ordered Cs0.5K0.5Cl (No. 123) was studied in PET-OMAD-S (machine-learned potential), where its V/N equals 36.6 Å3/atom.

Within TPSS, HfTaC2 (No. 123) is found to have a DOS near EF (about ±0.4 eV) of 0.255 states/eV per atom.

zinc-blende indium(III) phosphide (+1.5% biaxial strain in the (001) plane) was studied in HSE06@PBE, where its theoretical band gap equals 1.15 eV. Experimentally, unstrained InP (sphalerite, F-43m) has a band gap of 1.35 eV (at Γ).

In2GaAs3 (No. 164) was studied in LDA, where its V/N equals 21.2 Å3/atom.

Within PBEsol, B2 rhodium aluminide is found to have a bulk modulus of 213 GPa.

Within LDA, chalcopyrite LiGaTe2 (I-42d) is found to have a heat of formation of -0.59 eV atom⁻¹.

zircon-type lutetium orthovanadate was studied in PBEsol, where its C33 equals 317.1 GPa, its C44 equals 46.51 GPa, its polycrystalline Poisson's ratio ν (Hill average) equals 0.334, its longitudinal sound speed in the polycrystalline material equals 5.905 km s⁻¹, its polycrystalline shear wave velocity equals 2.947 km s⁻¹ and its Debye temperature ΘD from the average sound velocity equals 421.9 K.

Within PET-OMAD-S (machine-learned potential), Na4IF3 (No. 221) is found to have a Hill-averaged shear modulus GH of 16.29 GPa, a VRH-averaged elastic modulus E of 41.09 GPa, a highest Γ-point phonon frequency of the simulation cell of 353.5 cm^-1, a polycrystalline Poisson's ratio ν (Hill average) of 0.261, a longitudinal sound speed in the polycrystalline material of 4.190 km s⁻¹ and a polycrystalline shear wave velocity of 2.383 km s⁻¹.

Within PET-OMat-S (machine-learned potential), antifluorite lithium selenide (No. 225) (+1% biaxial strain in the (111) plane) is found to have a V/N of 18.3 Å3/atom. As measured, unstrained Li2Se (Fm-3m) has a volume of 18.05 Å³/atom (diffraction).

Within PBE, hexagonal tantalum diboride is found to have a bulk modulus of 304 GPa. Experiment gives it a bulk modulus of 336.3 GPa (AlB2-type hexagonal, powder, equation of state from high-pressure X-ray diffraction).

Within PBE, V2MoB6 (R-3m) is found to have a DOS near EF (about ±0.4 eV) of 0.459 states/eV per atom.

Within PBEsol, delafossite ScCuO2 (No. 166) (at 2.5 GPa) (remark: without LO-TO splitting) is found to have a top zone-centre optical mode of 706 cm^-1.